Simulation summary

* BaMg2V2O8 [I41/acd], temperature: 600: Boltzmann equation in PET-MAD, on a structure that the potential relaxed and DFT didn't average lattice thermal conductivity at 600 K from the Boltzmann transport equation with a machine-learned potential 1.95 W/(m K), BTE-calculated κ_latt in the direction of easiest heat flow at 600 K (ML interatomic potential) 2.63 W/(m K), lowest directional lattice thermal conductivity at 600 K from the Boltzmann transport equation with a machine-learning interatomic potential 1.61 W/(m K), κ_ph anisotropy ratio (max/min, 600 K, MLFF + BTE) 1.63, average lattice thermal conductivity without isotope scattering at 600 K from the Boltzmann transport equation with a machine-learned interatomic potential 1.95 W/(m K), average phonon broadening relative to mode frequency at 600 K from the BTE with a machine-learning force field 4.14 %
* CaSnO3 [R-3]: HSE06 V/N 13.3 Å³ per atom [expt.: volume = 13.29 Å³/atom (diffraction)]